First-principles data

Calculations on Sr11Lu24MgO48 (Imm2) with HSE06 yield a theoretical Eg^SOC of 4.73 eV.
With r2SCAN, we obtain for the (100) surface plane of Sc5HfN4 (scandium hafnium nitride) (#12) a ΔE_H* (r2SCAN) of -0.851 eV.
Calculations on the (22-1) surface plane of Na3GdI6 (sodium gadolinium iodide) (#5) with r2SCAN (remark: perhaps lowered by a distortion) yield a surface energy per unit area of 0.15 J/m².
With HSE06, we obtain for Bi16O39BFS7 (#1) (nonmagnetic calculation) a volume per atom of 14.6 Å^3/atom.
With r²SCAN+rVV10, we obtain for intermetallic Y2IrGa3 (#26) a volume per atom of 19.3 Å^3/atom.
Calculations on BiSrBaSbO6 (#146) with r2SCAN yield an enthalpy of formation of -2.22 eV per atom.
With r²SCAN+rVV10, we obtain for Al2Si2O7 (#14) a net magnetization of 0.00 Bohr magnetons per atom.
Calculations on the (10-10) surface plane of intermetallic MnZn15 (#187) with r2SCAN (remark: on the second side of (10−10), next to Mn and Zn) yield a final-state energy for H2O dissociation onto adjacent sites (r2SCAN) of -0.18 eV.
With r²SCAN+rVV10, we obtain for Sb2OSe2 (#129) a theoretical isolated monolayer bandgap of 0.00 eV.
With the study of a defect (r²SCAN, against HSE06's band edges), we obtain for interstitial Li in Al2SbP (I-42d) a ΔHf of the defect at EF = E_VBM + Eg/2 in its most favorable growth limit of 0.42 eV and an interstitial formation energy at mid-gap (elemental reference) of -0.42 eV.
Calculations on the (001) surface plane of scheelite-type zirconium germanate with r²SCAN+rVV10 yield a CBM depth below vacuum (semi-local functional) of 3.39 eV and a VBM depth below vacuum (semi-local functional) of 7.98 eV.
Calculations on the (-111) surface plane of ordered GaSe0.5S2.5 (#1) with r²SCAN+rVV10 yield a surface energy per unit area of 0.23 J/m².
With r²SCAN+rVV10, we obtain for MgSnBi2 (I-42d) a bulk modulus of 36 GPa.
Calculations on AgRhS2 (silver rhodium sulfide) (#160) with r2SCAN yield a theoretical smallest direct gap of 0.97 eV.
With r2SCAN, we obtain for the (10-10) surface plane of Pd25Ge9 (palladium germanide) (#147) a ΔE_H* (r2SCAN) of -0.50 eV, a *CO adsorption energy ΔE from r2SCAN of -1.716 eV and a ΔE(H*) − ΔE(CO*) computed with r2SCAN of 1.21 eV.
Calculations on Gd2PdSb4 (gadolinium palladium antimonide) (#115) with r2SCAN yield an enthalpy of formation of -0.86 eV per atom.
Calculations on Rh3Ge2Si (#1) with r2SCAN yield a density of 9.34 g/cm³, a ΔE vs. competing phases of 77 meV per atom, an atomization energy per atom of 5.37 eV per atom and a density of states at the Fermi energy of 0.15 per eV per atom.
Calculations on the (001) surface plane of ZrMo2O8 (zirconium molybdate) (#12) with r²SCAN+rVV10 yield an E_vac − E_VBM of 9.18 eV.
With r2SCAN, we obtain for Sc3S (Cmcm) an enthalpy of formation of -0.99 eV per atom.
Calculations on thortveitite-type scandium disilicate with r2SCAN (remark: without LO-TO splitting) yield a top zone-centre optical mode of 1159 1/cm.
Calculations on NaGdS2 (sodium gadolinium sulfide) (#166) with r2SCAN yield a bulk modulus of 48 GPa.
With PBEsol, we obtain for the (10-10) surface plane of GaZr4N3 (gallium zirconium nitride) (#194) a surface energy per unit area of 1.85 J/m².
Calculations on Sc5O2 (C2/m) with r²SCAN+rVV10 yield a shear modulus of 38 GPa and an E-modulus of 101 GPa.
Calculations on Ca5TiSn4B10O30 (#2) with r2SCAN yield a volume per atom of 10.9 Å^3/atom.
With an estimate of Ce³⁺'s light (PBEsol ΔSCF and a learned potential's force constants, scaled to measurement), we obtain for tetragonal YOF (P4/nmm) an estimated Ce³⁺ 5d→4f emission energy of 3.43 eV.
Calculations on the (130) surface plane of AlSiCN (#26) with band alignment in G0W0 (on r²SCAN's bands) yield an ionization energy (G0W0) of 5.62 eV and a G0W0 electron affinity of 2.25 eV.
With r2SCAN, we obtain for Sm2Si2O7 (samarium disilicate) (#14) a bulk modulus of 115 GPa.
With r²SCAN+U+rVV10, we obtain for orthorhombic bismuth ferrite a net magnetization of 0.00 Bohr magnetons per atom. In the lab, BiFeO3 (perovskite) shows a saturation moment per atom of 0.01 μB (in a saturating field, 5 K, weak ferromagnetism of canted antiferromagnet, epitaxial film, SQUID magnetometry).
Calculations on a substitutional As impurity at the Se site in ordered Mg0.8Cd0.2Se (#156) with the study of a defect (r²SCAN+rVV10, along one configuration coordinate) yield a FWHM of the defect emission band at room temperature of 0.36 eV and a HR factor of the defect of 13.6.
Calculations on Ga on Ge's site in HfGeO4 (I41/a) with the study of a defect (r²SCAN, along one configuration coordinate) yield a HR factor of the defect of 21.8 and a room-temperature linewidth of the acceptor emission band of 0.658 eV.
Calculations on Zn16Si7CO32 (Cm) with r²SCANh yield a net magnetization of 0.00 Bohr magnetons per atom.
Calculations on Ba7YO8 (Fm-3m) with r²SCAN+rVV10 yield a shear modulus of 42 GPa and an E-modulus of 108 GPa.